{"compound": "germanium disulfide", "space_group": "Ibam, orthorhombic", "method": "r2SCAN+D3(BJ)", "m_h* (harmonic average over directions) [m_0]": 1.844}
{"compound": "cubic O₆Pb₂ScTa", "space_group": "Fm3̄m, cubic", "method": "DFT (LDA)", "calculated minimum vertical band gap [eV]": 2.484}
{"compound": "LiNbOS", "space_group": "Pmm2, orthorhombic", "method": "MACE-MPA-0 (machine-learned potential)", "Hill-averaged shear modulus G_H [GPa]": 26.57, "polycrystalline Young's modulus (Hill) [GPa]": 71.91, "Poisson's ratio (Voigt–Reuss–Hill average)": 0.353, "longitudinal acoustic velocity (polycrystalline average) [km s⁻¹]": 5.522, "shear sound speed (polycrystalline) [km s⁻¹]": 2.629, "Debye temperature from elastic constants [K]": 349.6}
{"compound": "ordered In₀.₅Ga₀.₅P", "space_group": "P4̄m2, tetragonal", "system": "on the lattice of InGaAs2", "method": "DFT (LDA)", "compression modulus [GPa]": 46}
{"compound": "Au₂Bi", "space_group": "P6₃/mmc, hexagonal", "system": "at 0.5 GPa", "method": "DFT (r2SCAN)", "calculated energy band gap [eV]": 0.0, "experiment": "Au2Bi (Fd-3m) at ambient pressure: band gap 0 eV (a metal, no gap)"}
{"compound": "Hg2PbSe2Te", "space_group": "Immm", "method": "PET-MAD-S 1.6 (machine-learned potential)", "compression modulus [GPa]": 49}
{"compound": "bcc tungsten", "method": "LAK", "C44 [GPa]": 139.8, "Poisson's ratio (Voigt–Reuss–Hill average)": 0.286, "longitudinal acoustic velocity (polycrystalline average) [km s⁻¹]": 5.200, "shear sound speed (polycrystalline) [km s⁻¹]": 2.845, "Debye temperature from elastic constants [K]": 373.6, "experiment": "C44 152 GPa (cubic, single crystal), Poisson's ratio 0.284 (bcc, 293 K), longitudinal speed of sound 5.22 km/s (polycrystal, 295 K), transverse speed of sound 2963 m/s (isotropic, derived from tabulated elastic moduli), Debye temperature 400 K (calorimetric, low-temperature limit)"}
{"compound": "indium niobate", "space_group": "Imm2, orthorhombic", "method": "DFT-PBE", "ΔH_f [eV/atom]": -2.2}
{"compound": "NaNbO₆PbZr", "space_group": "F4̄3m, cubic", "method": "DFT (LDA)", "m_e* [m_0]": 0.51}
{"compound": "TiMoCo4", "space_group": "F-43m", "method": "revPBE", "ΔH_f [eV/atom]": -0.1}
{"compound": "CuPt", "space_group": "Pm3̄m, cubic", "method": "PET-MAD-S 1.6 (machine-learned potential)", "volume [Å^3/atom]": 14}
{"compound": "Pb3Cd3Sb2WO14", "space_group": "P321", "method": "CHGNet 0.3.0 (machine-learned potential)", "remark": "without LO-TO splitting", "highest optical phonon frequency at Γ [1/cm]": 699}
{"compound": "O₅TaV", "space_group": "P2₁/m, monoclinic", "system": "-3% uniaxial strain along [100]", "method": "DFT-PBEsol", "m_h* (harmonic average over directions) [m_0]": 2.144, "strain energy [meV atom⁻¹]": 14.88, "stress along the uniaxial loading direction (positive for tension) [GPa]": -13.40}
{"compound": "CsRbSn2Cl6", "space_group": "P4/mmm", "method": "PW91", "m_h* (harmonic average over directions) [m_0]": 0.069}
{"compound": "M'-type lutetium tantalate", "system": "+1% uniaxial strain along [010]", "method": "LAK", "m_h* (harmonic average over directions) [m_0]": 2.334}
{"compound": "CsCl-type AuLu", "method": "DFT-PBE", "volume [Å^3/atom]": 22, "experiment": "volume 21.35 Å³/atom (diffraction)"}